First-principles data

formula, symmetry, case, observed, method, result
tetragonal SBT, -, under 4 GPa pressure, "SrBi2Ta2O9 (Cmc21) at ambient pressure: density 8.801 g/cm³ (from XRD lattice parameters); SrBi2Ta2O9 (I4/mmm) at ambient pressure: a = 3.927, c = 25.142 Å (diffraction)", DFT-r2SCAN, unit-cell parameter a 3.892 Å; c lattice constant 24.22 Å; theoretical density 9.156 g cm⁻³; average nearest-neighbour interatomic distance 2.095 Å
MoZrHf2N4, P3m1, -1% biaxial strain parallel to (0001), -, DFT-PBEsol, unit-cell parameter a 3.010 Å; c lattice constant 11.47 Å; theoretical density 11.07 g cm⁻³; average nearest-neighbour interatomic distance 2.233 Å; shortest Mo–X distance (X in the first shell) 2.194 Å; maximum first-shell bond length around molybdenum 2.231 Å
BaMnInF7, C2/c, -, -, PBE+U, unit-cell parameter a 9.931 Å; b 9.953 Å; c lattice constant 7.860 Å; conventional-cell β 127.9 °
ordered Mg0.5Cd0.5Se, R3m, -, -, DFT-PBE, unit-cell parameter a 4.315 Å; c lattice constant 21.07 Å; theoretical density 4.322 g cm⁻³; average nearest-neighbour interatomic distance 2.619 Å; shortest Se–X distance (X in the first shell) 2.598 Å; maximum first-shell bond length around selenium 2.679 Å
ordered Sc0.6Al0.4N, R-3m, +2.4% biaxial strain parallel to (0001), -, DFT-PBE, unit-cell parameter a 3.160 Å; c lattice constant 37.16 Å; theoretical density 4.012 g cm⁻³; average nearest-neighbour interatomic distance 2.186 Å; shortest Al–X distance (X in the first shell) 2.146 Å; maximum first-shell bond length around aluminum 2.147 Å
Mn3CoSi4, R3, -2% uniaxial strain along [0001], -, DFT-PBE, unit-cell parameter a 6.391 Å; c lattice constant 7.598 Å; theoretical density 6.230 g cm⁻³; average nearest-neighbour interatomic distance 2.276 Å; shortest Co–X distance (X in the first shell) 2.234 Å; maximum first-shell bond length around cobalt 2.767 Å
ordered W0.8Mo0.2N, Amm2, under uniaxial strain of +2% in the [010] direction, -, DFT-PBE, unit-cell parameter a 2.884 Å; b 2.929 Å; c lattice constant 24.76 Å; theoretical density 14.31 g cm⁻³; average nearest-neighbour interatomic distance 2.191 Å; shortest Mo–X distance (X in the first shell) 2.214 Å
ordered LiTa0.5Nb0.5O3, R-3, under uniaxial strain of +1.6% in the [0001] direction, -, DFT (LDA), unit-cell parameter a 5.076 Å; c lattice constant 13.86 Å; theoretical density 6.183 g cm⁻³; average nearest-neighbour interatomic distance 1.954 Å; shortest Nb–X distance (X in the first shell) 1.971 Å; maximum first-shell bond length around niobium 1.971 Å